| formula | space group | case | method | remark | result | observed |
|---|---|---|---|---|---|---|
| PdNiZn2 | P4/mmm | - | PET-OMat-S (machine-learned potential) | without LO-TO splitting | ω_max(Γ) 215 cm-1 | - |
| CuRu | Pm-3m | lattice fixed to that of TiRu | GGA-PBE | - | magnetic moment per atom 0.00 μB per atom | - |
| Y3CF5 | P-62m | under 6 GPa pressure | PET-OMAD-S (machine-learned potential) | - | atomic volume 13.2 Å³ per atom | - |
| aluminum nitride (AlN) | - | ultrathin sheet | LDA | - | electron affinity (EA) 2.63 eV | - |
| Hg4S2SeTe | P3m1 | P3m1 order with 10% unlike pairs | GGA-PBE | doubtful: it includes the strain energy of another functional's geometry | relative energy taking the P3m1 atomic ordering with 40% unlike-species pairs as zero -0.663 meV/atom | - |
| SnZn3O4 | Cm | - | GGA-PBEsol | - | ΔE_f -1.30 eV/atom | - |
| NiTlFeO4 | Pnma | - | PBE+U | - | largest local spin magnetic moment μ_spin 4.300 μ_B | - |
| Hf5NbN6 | P2/m | - | r²SCAN | - | atomic volume 11.4 Å³ per atom | - |
| PdCoB2 | P21/m | - | PET-OMat-S (machine-learned potential) | without LO-TO splitting | ω_max(Γ) 930 cm-1 | - |
| Zn3SSeTe | P3m1 | - | Stillinger-Weber (force field) | - | atomic volume 23.8 Å³ per atom | - |
| 1T-tin diselenide | P-3m1 | - | LDA | - | calculated band-gap energy 0.23 eV | band gap = 1.0 eV (CdI2 type (C6), indirect) |
| GeSi2 | Imma | - | GW (G0W0 from PBEsol) | - | calculated band-gap energy 0.92 eV | - |
| Ba2SrZr3O9 | Cmmm | - | LDA | doubtful | harmonic mean of the directional hole effective masses 1.206 m₀ | - |
| MgPtO2 | R-3m | +3% axial strain in the [11-20] direction | SCAN | - | electronic density of states near the Fermi level (within about 0.2 eV) 0.809 states/eV per atom; ⟨v_F⟩ 2.510 10⁵ m/s | - |
| InGaAlAs3 | P3m1 | - | GGA-PBE | - | ΔE_f -0.33 eV/atom | - |
| Fe2Pt3Ni3 | P-4m2 | - | GGA-PBE | - | electronic density of states near the Fermi level (within about 0.2 eV) 0.860 states/eV per atom; spin polarisation near the Fermi level -58.56 %; largest local spin magnetic moment μ_spin 3.095 μ_B | - |
| alpha-boron | - | - | GW (G0W0 from PBE) | - | calculated band-gap energy 1.90 eV | B (phase not stated): band gap = 1.55 eV (298 K) |
| CsNiP3O9 | R3 | - | optB86b-vdW+U | - | calculated band-gap energy 4.44 eV | - |
| SbGe2BiSe5 | P3m1 | - | rVV10 | - | electronic density of states near the Fermi level (within about 0.2 eV) 0.117 states/eV per atom | - |
| Pb2HfZrO6 | P4/mmm | under 9 GPa pressure | PW91 | - | calculated minimum direct band gap 2.437 eV | - |
| InScN2 | Cm | lattice fixed to that of InGaN2 | PET-OMat-S (machine-learned potential) | without LO-TO splitting | ω_max(Γ) 689 cm-1 | - |
| BaCu2O2 | I41/amd | -1.5% equibiaxial strain in (100) | CHGNet 0.3.0 (machine-learned potential) | - | atomic volume 16.6 Å³ per atom | unstrained BaCu2O2 (I41/amd): volume = 16.48 Å³/atom (diffraction) |
| Zr2CN | R-3m | -2.25% uniaxial strain along [11-20] | GGA-PBEsol | - | unit cell dimension a 3.257 angstrom; unit-cell edge length c 16.09 angstrom; crystallographic density D_x 7.126 g/cc; mean NN distance 2.288 angstrom; smallest first-neighbour distance of zirconium 2.286 angstrom; maximum distance from Zr to its first-shell neighbors 2.325 angstrom | - |
| CdHgTe2 | Pmc21 | +3.6% axial strain in the [100] direction | r²SCAN | doubtful | calculated band-gap energy 0.23 eV | - |
| InGa3O6 | R3 | - | GGA-PBE | - | lowest optical phonon frequency at Γ (imaginary shown as negative) 131.6 cm-1 | - |
| SnGeO2 | I4mm | - | LDA | doubtful: it includes the strain energy of another functional's geometry | ΔE_f -1.43 eV/atom | - |
| RuMoGeSi3 | P4mm | - | LDA | - | ΔE_f -0.35 eV/atom | - |
| antiperovskite Cr3GaN | - | - | GGA-PBEsol | - | atomic volume 10.8 Å³ per atom | - |
| TaNb3As2P2 | Cm | - | GGA-PBEsol | doubtful: it includes the strain energy of another functional's geometry | ΔE_f -0.89 eV/atom | - |
| aluminum oxychloride (AlOCl) | Pmmn | - | LDA | - | calculated band-gap energy 5.47 eV | - |
| scandium aluminate perovskite | Pnma | -3% axial strain in the [001] direction | GGA-PBEsol | doubtful: the differences between the cells may be largely numerical noise or rounding | harmonic mean of the directional hole effective masses 1.132 m₀ | - |
| Sn6Pb5Si | P1 | - | GGA-PBE | - | ΔE_f 0.18 eV/atom | - |